DFT results

Experimentally, BaZrO3 (Pm-3m) has a formation enthalpy of -1780 kJ/mol (298 K, Barin's thermochemical tables).
Task: estimate the vdW-DF-cx result for cubic BaZrO3 (Pm-3m).
Answer: formation energy -3.47 eV/atom

As measured, MgO (Fm-3m) has a formation enthalpy of -601.6 kJ/mol (298 K, microcrystal).
Q: What does HSEsol give for MgO (Fm-3m)?
A: The formation energy is -2.89 eV/atom.

When CaSe (Fm-3m) is measured, the zone-centre TO phonon is 168 cm⁻¹.
Task: estimate the r2SCANh result for rock-salt CaSe (Fm-3m).
Answer: TO phonon at Γ 181 cm⁻¹

Experiment gives CuO (C2/c) an ordered moment of 0.65 μB (for Cu).
Q: What does RPBE give for monoclinic CuO (C2/c)?
A: The spin moment of Cu is 0.14 μB.

When Al2Ca3O12Si3 (Ia-3d) is measured, the volume is 10.39 Å³/atom (293 K, diffraction).
Task: estimate the r²SCAN result for Al2Ca3O12Si3 (Ia-3d).
Answer: volume 10.4 Å³/atom

Experiment gives FeO3Sm (Pnma) a formation enthalpy of -1367 kJ/mol (compiled experimental thermochemistry).
Task: estimate the rev-vdW-DF2 result for orthoferrite FeO3Sm (Pnma).
Answer: formation energy -2.57 eV/atom

Measurements on Hg2Pt (P4/mmm) find a formation enthalpy of -5.5 kcal/mol, or -0.0795 eV/atom.
Q: What does rVV10 give for Hg2Pt (P4/mmm)?
A: The formation energy is 0.00 eV/atom.

Q: What does vdW-DF-cx give for cristobalite-like BO4P?
A: The formation energy is -2.36 eV/atom.

Q: What does HSE06+D3 give for Cs2CuCl4 (Pnma)?
A: The theoretical band gap is 2.55 eV.

In the lab, IrLu (Pm-3m) shows a volume of 18.46 Å³/atom (diffraction).
Task: estimate the rVV10 result for B2 IrLu (Pm-3m).
Answer: volume 19.4 Å³/atom

Measurements on CsHoTe3Zn (Cmcm) find a band gap of 2.12 eV (orthorhombic, approximate).
Q: What does G0W0@r2SCAN give for CsHoTe3Zn (Cmcm) (based on the r²SCAN-rVV10 crystal structure) (remark: 4f levels left out)?
A: The theoretical least direct gap is 2.72 eV.

Task: estimate the rev-vdW-DF2 result for Mo3Ni2O8 (P63mc) (remark: in its own antiferromagnetic order).
Answer: net magnetic moment 0.00 μB/atom

Experiment gives O3Tl2 (Ia-3) a formation enthalpy of -395 kJ/mol (C-M2O3 type, 298 K).
Task: estimate the BEEF-vdW result for avicennite (O3Tl2).
Answer: formation energy -0.63 eV/atom

When TeZn (F-43m) is measured, the band gap is 2.28 eV (zincblende, 300 K).
Q: What does G0W0@r2SCAN give for TeZn (based on the r²SCAN-rVV10 crystal structure)?
A: The theoretical least direct gap is 2.64 eV.

Measurements on LuMnO3 (P63cm) find a = 6.046, c = 11.394 Å (hexagonal YMnO3 type).
Task: estimate the PBEsol result for h-LuMnO3 (P63cm).
Answer: lattice constant a 5.951 Å and lattice constant c 11.368 Å

When OS6Sn2Sr2Zn (P-421m) is measured, the band gap is 3.52 eV (tetragonal).
Task: estimate the vdW-DF3-opt2 result for OS6Sn2Sr2Zn (P-421m).
Answer: theoretical band gap 1.80 eV